* Ga5 Ti4 (I4/mmm), (301) slab: DFT-r2SCAN surface formation energy 1.54 J/m²
* chalcopyrite AgAlSe$_{2}$: phonons at Γ and the response to a field (r2SCAN) static dielectric constant used in AMSET 8.4, effective energy of the polar optical phonons 30 meV
* C2 N1 Ti3 (P$\bar{3}$m1), spin-orbit: if heavy: linear response in r2SCAN EPC constant λ 0.32
* Co1 Fe1 Zr1 (Imma): DFT-r2SCAN magnetic moment per atom 0.93 μ_B/atom
* Cd2GeO4 (R-3), pH: 7: a Pourbaix diagram (r2SCAN, with tabulated energies of ions and oxides) energy above the Pourbaix hull at pH = 7 and E = 1.23 V 0.12 eV atom⁻¹, fraction of non-O, non-H atoms dissolved or released as gas at pH 7 and 1.23 V 100 %, V(O-containing solid products)/V(parent) at pH 7, E = 1.23 V 0.0
* AgNiF6 (P-1): DFT-r2SCAN volume per atom 12.1 A^3/atom
* Ga5P3Se3 (Pmm2): r2SCAN+rVV10 lattice thermal conductivity κ$_{a}$ at 300 K from r2SCAN BTE calculations 17.55 W/m-K, κ$_{L}$ along b at 300 K (r2SCAN, phonon BTE) 8.31 W/m-K, c-axis lattice thermal conductivity at 300 K from the Boltzmann transport equation with r2SCAN 10.01 W/m-K, κ-weighted median phonon MFP (r2SCAN, BTE, 300 K) 101.7 nm, isotope-pure κ$_{ph}$ at T = 300 K, averaged over directions (BTE, r2SCAN) 12.61 W/m-K, four-phonon scattering rate of heat-carrying phonons normalized to their total rate at 300 K (Boltzmann equation, r2SCAN functional) 14.9 %
* ordered BeSnAs$_{1.5}$P$_{0.5}$ (C2): r2SCANh (remark: without LO-TO splitting) highest phonon wavenumber at q = 0 (without LO–TO splitting) 545 cm^-1
* In3AlN4 (Cm): DFT-r2SCAN high-frequency dielectric constant ε$_{∞}$ (r2SCAN) 6.76
* Ca1 Pt1 (Cmcm): DFT-r2SCAN volume per atom 22.8 A^3/atom
* C2 N1 V6 (P$\bar{3}$1m): anisotropic Eliashberg theory in r2SCAN anisotropic Migdal–Eliashberg critical temperature T$_{c}$ calculated with r²SCAN 0.5 K
* Ba1 La1 O1 (P4/nmm): DFT-r2SCAN (remark: the magnetic order is undecided) maximum local magnetic moment 0.15 Bohr magnetons, magnetisation μ$_{0M}$ 0.00 T, unsigned degree of spin polarisation at E$_{F}$ 0.00 %, energy by which FM order is favored over the best competing order -3 meV per magnetic atom
* Ag2 F7 Mg2 (Fd$\bar{3}$m): Meep, on r2SCAN polarization extinction ratio (PER) of the wire grid at 193 nm 2.7 dB, transmittance of the wire-grid polariser at a wavelength of 193 nm 71 %
* Li6Mg (R-3), (11-20) surface: DFT-r2SCAN (remark: perhaps lowered by a distortion) surface formation energy 0.55 J/m²
* C1 N3 Y8 (R$\bar{3}$m): r2SCAN, from the optical spectrum ħω_p (Drude) 3.22 eV
* Mn1 O4 Ta1 (P$\bar{1}$): Boltzmann equation in r2SCAN+U relative coherence contribution to the lattice thermal conductivity at 300 K (r2SCAN+U) 4.3 %, mean phonon Γ/ω (r2SCAN+U, 300 K) 1.6 %
* MgSiTeO6 (P-31c): DFT-r2SCAN ρ$_{calc}$ 4.99 g/cm^3, energy relative to the most stable decomposition products 48 meV/atom, E$_{coh}$ 4.99 eV atom⁻¹
* Cs3VF8 (P63mc): r2SCAN+U d$_{h}$ 1.6 pC/N, minimum principal piezoelectric strain coefficient for a field along the polar axis -4.2 pC/N, maximum shear piezoelectric coefficient 12.9 pC/N, maximum thickness-shear electromechanical coupling coefficient k² 3.0 %
* ordered Mg$_{0.4}$Cd$_{0.2}$Zn$_{0.4}$Se (Imm2): Boltzmann equation in r2SCAN+rVV10 r2SCAN BTE coherent share of κ$_{lat}$ at 300 K 2.17 %, lattice thermal conductivity anisotropy ratio κ$_{max}$/κ$_{min}$ at 300 K (BTE, r2SCAN) 1.63, lattice thermal conductivity along the least conductive direction at 300 K (dispersion-corrected r2SCAN) 4.89 W/m-K, mean phonon Γ/ω at 300 K (r2SCAN BTE) 1.15 %, isotropic average of the lattice thermal conductivity tensor at 300 K (Boltzmann transport, r2SCAN meta-GGA) 6.47 W/m-K
* Ba3 Mg1 O1 (Pm$\bar{3}$m): DFT-r2SCAN magnetic moment per atom 0.00 μ_B/atom
* P2 Pt1 Si3 (P1): DFT-r2SCAN electron-phonon coupling strength calculated with r2SCAN at a hole concentration of 0.1 per atom 0.48, Allen–Dynes log-average phonon frequency (0.1 holes/atom, r2SCAN) 20.4 meV, T$_{c}$ (anisotropic, r2SCAN, 0.1 holes/atom) 2.1 K, r2SCAN superconducting transition temperature at a doping of 0.1 holes per atom 2.0 K
* Bi1 La3 O6 (I2$_{1}$3), (211) slab: DFT-r2SCAN (remark: perhaps lowered by a distortion) surface formation energy 0.87 J/m²
* CuPt-ordered In$_{0.5}$Ga$_{0.5}$P (R3m): DFT-r2SCAN max. principal κ$_{L}$ (300 K, BTE, r2SCAN) 45.74 W/m-K
* O6 Sc2 Se1 (P2$_{1}$2$_{1}$2$_{1}$): DFT-r2SCAN max. principal κ$_{L}$ (300 K, BTE, r2SCAN) 4.49 W/m-K